Simulation summary

α-nitrogen [Pa-3, No. 205] (relaxed from P213) was studied in vdW-DF-cx, where its atomic volume equals 20.9 Å³/atom.
Within PET-OMat-S (machine-learned potential), HfVO4 [P-421m, No. 113] is found to have an atomic volume of 11.5 Å³/atom.
CSe2 [Pbcn] was studied in rVV10, where its atomic volume equals 28.5 Å³/atom.
Zr2IrNiGe4 [Pm] (-1.5% uniaxial strain along [001]) was studied in r2SCAN meta-GGA, where its atomic volume equals 17.3 Å³/atom.
Within PET-OMat-S+D3(BJ) (machine-learned potential), AgAuIn2S4 [P2221, No. 17] is found to have an atomic volume of 24.1 Å³/atom.
Cd3MnTe4 [R3m, No. 160] (spin-unpolarized) was studied in r2SCAN meta-GGA, where its atomic volume equals 32.1 Å³/atom.
LaAlSe2 [Cm, No. 8] (P = 6 GPa) was studied in HSE06 hybrid DFT, where its atomic volume equals 22.7 Å³/atom.
Within HSE06 hybrid DFT, Co2BiAsS2 [P21, No. 4] is found to have an atomic volume of 15.9 Å³/atom.
Within DFT (PBEsol), Co2SiGe [Cm] (-0.8% uniaxial strain along [001]) is found to have an atomic volume of 12.1 Å³/atom.
Within DFT (PBEsol), CsNa2P [Pmmn, No. 59] is found to have an atomic volume of 31.0 Å³/atom.
Within WC, NaSrHfNbO6 [F-43m, No. 216] is found to have an atomic volume of 13.0 Å³/atom.
Measurements on SrZrO3 (Pnma) find a volume of 13.79 Å³/atom (diffraction). Within DFT (PBEsol), strontium zirconate [R-3, No. 148] is found to have an atomic volume of 14.7 Å³/atom.
ScAgCu2F8 [I-4, No. 82] (+3.6% biaxial strain parallel to (001)) was studied in DFT (PBEsol), where its atomic volume equals 12.3 Å³/atom.
Within r2SCAN meta-GGA, SnGeSe4 [P-42c, No. 112] is found to have an atomic volume of 29.5 Å³/atom.
In the lab, Ta2VO6 (P42/mnm) shows a volume of 11.05 Å³/atom (diffraction). Within DFT (PBEsol), trirutile Ta2VO6 (remark: not the ground state) is found to have an atomic volume of 11.3 Å³/atom.
Within HISS, Pt2Pd3Si4 [P3m1] is found to have an atomic volume of 15.7 Å³/atom.
Pt2AgNiSi4 [Pm, No. 6] (+1.5% biaxial strain parallel to (001)) was studied in r2SCAN meta-GGA, where its atomic volume equals 15.0 Å³/atom.
Ti2Rh2GaAl [P-6m2, No. 187] was studied in rev-vdW-DF2, where its atomic volume equals 14.7 Å³/atom.
Within r2SCAN meta-GGA, Al8SiCN4S2 [Amm2, No. 38] (-3% [100] uniaxial strain) is found to have an atomic volume of 13.6 Å³/atom.
When TiC (Fm-3m) at ambient pressure is measured, the volume is 10.13 Å³/atom (diffraction). titanium carbide [P63/mmc, No. 194] (P = 8 GPa) was studied in MEAM (force field), where its atomic volume equals 10.8 Å³/atom.
Within GAM, TaNb3C2N2 [P3m1] is found to have an atomic volume of 11.1 Å³/atom.
Within r2SCAN meta-GGA, Sc2Nb2Fe2SiGe3 [Cm, No. 8] (+0.75% biaxial strain parallel to (100)) is found to have an atomic volume of 15.9 Å³/atom.
Experimentally, MgAl2S4 (Pnma) has a volume of 19.10 Å³/atom (diffraction). magnesium thioaluminate [R-3m, No. 166] was studied in DFT-LDA, where its atomic volume equals 20.0 Å³/atom.
NaCuIn2Se2Te2 [C2, No. 5] was studied in PET-OMAD-S+D3(BJ) (machine-learned potential), where its atomic volume equals 28.5 Å³/atom.
L10 NiPt was studied in EAM (force field), where its atomic volume equals 12.6 Å³/atom.
Ag2MgSiO4 [I-4, No. 82] (P = 2 GPa) was studied in SCAN, where its atomic volume equals 12.6 Å³/atom.
Within r2SCAN meta-GGA, Eu2Au4GaGe3 [P-4m2] is found to have an atomic volume of 20.7 Å³/atom.
Ir5NiSe8 [F-43m] was studied in DFT (PBEsol), where its atomic volume equals 19.0 Å³/atom.
Ir3RhPt2 [P3m1, No. 156] was studied in DFT (PBEsol), where its atomic volume equals 14.4 Å³/atom.
Sn4PbSe5 [I4/m, No. 87] was studied in r2SCAN meta-GGA, where its atomic volume equals 27.7 Å³/atom.
Within DFT (PBEsol), LaYFe2CSi2 [Cm, No. 8] is found to have an atomic volume of 16.0 Å³/atom.
Within r2SCAN-L, Ta5Co [P4/mmm] is found to have an atomic volume of 16.9 Å³/atom.